SnHfS2Se2, sheet | hybrid DFT (HSE06) (remark: doubtful: the step to a band edge, which was taken from another method's bands, may not hold here) | calculated smallest direct gap 1.050 eV
SnGeSi2O8 (space group Pm) | GW (G₀W₀@PBE) | calculated smallest direct gap 4.156 eV
willemite-II Si3N4 (space group I-43d) | DFT (PBEsol) | calculated smallest direct gap 4.105 eV [measured: Si3N4 (cubic spinel, Fd-3m): band gap 4.8 eV (powder, soft X-ray absorption and emission spectroscopy)]
B2NP (space group R3m) | HSE06@PBE | calculated smallest direct gap 2.285 eV